First-principles data

* dipotassium sodium aluminum hexafluoride [Fm-3m], -2.25% biaxial strain in the (111) plane: r²SCAN average volume per atom 12.8 Å³ per atom; vs measured: unstrained K2NaAlF6 (Fm-3m): volume = 13.36 Å³/atom (diffraction)
* Ti<sub>5</sub>Hf<sub>3</sub>Si<sub>8</sub> [Pm], +1.5% biaxial strain in the (001) plane, other dimensions held: PBE half-trace of the in-plane stress tensor (compression negative) 4.904 GPa
* VSnSe4, sheet, +1% uniaxial strain along a shortest lattice vector: PET-OMat-S (machine-learned potential) E<sub>strained</sub> − E<sub>unstrained</sub> 0.515 meV per atom, in-plane uniaxial stress (+ tensile, − compressive) 0.410 N/m
* W<sub>2</sub>VNb [P2/m], -2.4% uniaxial strain along [010]: PBE a-axis length 2.782 angstrom, cell parameter along the b axis 4.360 angstrom, lattice constant c 5.280 angstrom, density ρ 13.45 g cm⁻³, mean nearest-neighbour (NN) spacing 2.688 angstrom, distance from tungsten to the closest atom in its first coordination shell 2.678 angstrom
* SiGe [P6<sub>3</sub>/mmc]: revPBE (remark: doubtful) D(E) averaged from about 0.2 eV below to about 0.2 eV above E<sub>F</sub> 0.347 states/eV per atom
* Zn<sub>5</sub>Mg<sub>3</sub>O<sub>8</sub> [P3m1]: PBEsol CBM effective mass 0.24 m0
* ZnMg<sub>3</sub>O<sub>4</sub> [Pm-3m]: PBE ΔH<sub>f</sub> -2.33 eV per atom
* SnGeSe<sub>4</sub> [P-3m1]: RPBE+D3 (remark: doubtful: it includes the strain energy of another functional's geometry) ΔH<sub>f</sub> -0.22 eV per atom
* w-BN [P63mc]: PET-OMat-S (machine-learned potential) average volume per atom 6.0 Å³ per atom; vs measured: BN (F-43m): volume = 5.91 Å³/atom (diffraction)
* Mo<sub>2</sub>W<sub>3</sub>HfN<sub>6</sub> [C2/m], at 2 GPa: SevenNet-l3i5 (machine-learned potential) average volume per atom 10.5 Å³ per atom
* AlInScN<sub>3</sub> [Imm2]: SevenNet-l3i5 (machine-learned potential) average volume per atom 11.1 Å³ per atom
* Ni<sub>3</sub>Co<sub>3</sub>FeMn [P-4m2]: MEAM (force field) average volume per atom 11.3 Å³ per atom
* WSSe, sheet, -1% biaxial strain in its plane: HSE06 (remark: doubtful: the step to a band edge, which was taken from another method's bands, may not hold here) ionisation energy 6.17 eV
* ditantalum pentoxide [Cmmm], +3% uniaxial strain along [100], other dimensions held: HSE06@PBE calculated electronic band gap 3.84 eV; vs measured: unstrained Ta2O5 (Amm2): band gap = 4.0 eV (powder, diffuse reflectance)
* W<sub>4</sub>As<sub>3</sub>Te<sub>2</sub>Cl<sub>3</sub> [Pm]: r²SCAN+rVV10 (remark: doubtful: it includes the strain energy of another functional's geometry) ΔH<sub>f</sub> -0.10 eV per atom
* rock-salt aluminium nitride: PBE a-axis length 4.069 angstrom, density ρ 4.041 g cm⁻³, mean nearest-neighbour (NN) spacing 2.035 angstrom, distance from nitrogen to the closest atom in its first coordination shell 2.035 angstrom, longest center-to-vertex distance in the N coordination polyhedron 2.035 angstrom; vs measured: a = 4.045 Å (rock-salt (B1), X-ray powder diffraction); AlN (2H, P63mc): density = 3.26 g/cm³
* VKTeO<sub>4</sub> [P6<sub>3</sub>]: r²SCAN maximum local spin moment 1.780 μB
* beta-brass (CuZn) [Pm-3m]: vdW-DF-cx calculated electronic band gap 0.00 eV; vs measured: band gap = 0 eV (metallic, no gap)
* selenospinel Rh<sub>2</sub>CuSe<sub>4</sub>: PET-OMAD-S (machine-learned potential) average volume per atom 19.0 Å³ per atom
* CoPdCaAs2 [P-4m2]: PET-OMat-S (machine-learned potential) average volume per atom 18.2 Å³ per atom
* diantimony tritelluride [R-3m]: PBE+D2 average volume per atom 32.1 Å³ per atom; vs measured: volume = 31.97 Å³/atom (302 K, diffraction)
* Ni<sub>3</sub>IrGe<sub>2</sub>Si<sub>2</sub> [Pm]: PET-OMat-S (machine-learned potential) bulk modulus B<sub>0</sub> 158 GPa
* Bi2S3 [R-3m], +1.5% biaxial strain in the (0001) plane: r²SCAN+D4 average volume per atom 26.7 Å³ per atom; vs measured: unstrained Bi2S3 (Pnma): volume = 25.35 Å³/atom (diffraction)
* Sn2SSe, sheet, +3.2% uniaxial strain in its plane, at right angles to a shortest lattice vector, other dimensions held: LAK conduction band minimum below the vacuum level 3.09 eV
* In<sub>4</sub>P<sub>3</sub>As [Amm2]: WC calculated minimum direct band gap 0.261 eV
* Sb<sub>3</sub>B<sub>5</sub>As<sub>8</sub> [Pm]: PET-MAD-S 1.6 (machine-learned potential) ΔH<sub>f</sub> 0.22 eV per atom
* ZrSSe [P3m1]: r²SCAN hole effective mass (harmonic mean over directions) 0.397 m0
* ScAlN2 [Cm], +1.5% uniaxial strain along [001]: PBEsol CBM effective mass 1.10 m0
* Sc<sub>2</sub>AlLaO<sub>6</sub> [P-3m1]: MACE-MPA-0 (machine-learned potential) (remark: without LO-TO splitting) maximum zone-center phonon frequency (no LO-TO splitting) 626 cm-1
* Ge<sub>2</sub>SSe [P2<sub>1</sub>/m], +4.5% shear strain between [100] and [010]: GLLB-SC CBM effective mass 0.26 m0
* Cu3Au-type LiAu<sub>3</sub>: optB88-vdW average volume per atom 16.9 Å³ per atom; vs measured: volume = 15.68 Å³/atom (diffraction)
* MgAgAs-type hafnium nickel stannide: PBE a-axis length 6.115 angstrom, density ρ 10.34 g cm⁻³, mean nearest-neighbour (NN) spacing 2.648 angstrom, distance from nickel to the closest atom in its first coordination shell 2.648 angstrom, longest center-to-vertex distance in the Ni coordination polyhedron 2.648 angstrom; vs measured: a = 6.084 Å (diffraction), density = 10.5 g/cm³ (AgAsMg type, powder, X-ray density)